Calculated properties

[HSE06+D3(BJ)-ATM] ScIn2AlN4 (space group P-42m), Hg substituting for Al, 1 in 4: theoretical largest spacing between adjacent energy levels near the Fermi level = 1.169 eV, theoretical energy gap between occupied and unoccupied states = 0.262 eV, net spin magnetic moment per cell = 1 Bohr magnetons, largest local spin magnetic moment μ_spin = 0.166 Bohr magnetons
[GGA-PBEsol] Al6PAs2Sb3 (space group Pm), neutral As vacancy (site 1 of 2), 48-atom cell: mean radial displacement of the defect's first coordination shell (positive outward) = -0.163 Å, maximum host-atom displacement = 0.971 Å
[GGA-PBE] Zr4CuHg (space group P4/mmm), neutral Cu-on-Hg antisite, 24-atom cell, from the pure elements: E_f = 0.41 eV
[MACE-MPA-0 (machine-learned potential)] ZrTiSi4 (space group Amm2), (010) surface, 7.2 Å film: specific surface energy = 1.96 J/m²
[GGA-PBEsol] NbN (space group I4_1md), (110) slab, 5.1-Å-thick slab: specific surface energy = 3.10 J/m²
[GGA-PBE] GeSiN2O (space group Cc): average volume per atom = 13.2 Å3/atom
[rVV10] γ-GaSe (space group R3m), under -1% of biaxial strain in the (0001) plane: theoretical largest spacing between adjacent energy levels near the Fermi level = 0.809 eV, theoretical energy gap between occupied and unoccupied states = 0.809 eV; vs lab value: unstrained GaSe (R3m): band gap = 2.1 eV (Photoluminescence)
[HSE06@PBE] Ga3AlPAs3 (space group Cm): theoretical electronic band gap = 1.74 eV